Computed values

Crystal & Symmetry & Case & Method & Result & expt. \\
\hline
Ta5VPdAu & #6 & superlattice with 2/2 periodicity & r2SCAN & mass per unit volume 15.35 g/cm3; mean nearest-neighbour (NN) spacing 2.627 Å; unit cell dimension a 5.104 Å; cell parameter along the b axis 5.169 Å; lattice parameter c 10.33 Å; ∠(a, c) of the conventional cell 90.01 ° & - \\
TiVB2 & C2/m & 4 + 4 superlattice & r2SCAN & mass per unit volume 5.118 g/cm3; mean nearest-neighbour (NN) spacing 2.036 Å; unit cell dimension a 8.251 Å; cell parameter along the b axis 3.158 Å; lattice parameter c 12.00 Å; ∠(a, c) of the conventional cell 90.01 ° & - \\
Cd2HfAlPd4 & P4/nmm & 2 + 2 superlattice & r2SCAN & mass per unit volume 10.80 g/cm3; mean nearest-neighbour (NN) spacing 2.749 Å; unit cell dimension a 4.484 Å; lattice parameter c 13.09 Å; mean interatomic distance between hafnium and its 8 nearest neighbouring atoms 2.825 Å; mean interatomic distance between aluminum and its 8 nearest neighbouring atoms 2.729 Å & - \\
LaScAl4 & F-43m & 1 + 1 superlattice & r2SCAN & mass per unit volume 3.968 g/cm3; mean nearest-neighbour (NN) spacing 2.941 Å; unit cell dimension a 7.875 Å; mean interatomic distance between lanthanum and its 16 nearest neighbouring atoms 3.302 Å; mean interatomic distance between scandium and its 16 nearest neighbouring atoms 3.301 Å & - \\
aluminium diboride & #191 & - & r2SCAN & mass per unit volume 3.191 g/cm3; mean nearest-neighbour (NN) spacing 1.944 Å; unit cell dimension a 2.994 Å; lattice parameter c 3.258 Å; mean interatomic distance between aluminum and its 12 nearest neighbouring atoms 2.375 Å & density 3.19 g/cm³ (hexagonal, X-ray), a = 3.006, c = 3.254 Å (295 K, powder XRD) \\
Ir3SiGe & #13 & superlattice with 2/2 periodicity & r2SCAN & mass per unit volume 15.21 g/cm3; mean nearest-neighbour (NN) spacing 2.417 Å; unit cell dimension a 5.235 Å; cell parameter along the b axis 8.086 Å; lattice parameter c 6.985 Å; ∠(a, c) of the conventional cell 90.10 ° & - \\
YPdAsP & #129 & - & PBEsol & mass per unit volume 6.892 g/cm3; mean nearest-neighbour (NN) spacing 2.655 Å; unit cell dimension a 3.905 Å; lattice parameter c 9.519 Å; mean interatomic distance between yttrium and its 12 nearest neighbouring atoms 3.029 Å & - \\
HfZrNi2Au2Si4 & #115 & superlattice with 1/1 periodicity & r2SCAN & mass per unit volume 9.778 g/cm3; mean nearest-neighbour (NN) spacing 2.449 Å; unit cell dimension a 3.831 Å; lattice parameter c 10.34 Å; mean interatomic distance between zirconium and its 16 nearest neighbouring atoms 3.086 Å; mean interatomic distance between hafnium and its 16 nearest neighbouring atoms 3.067 Å & - \\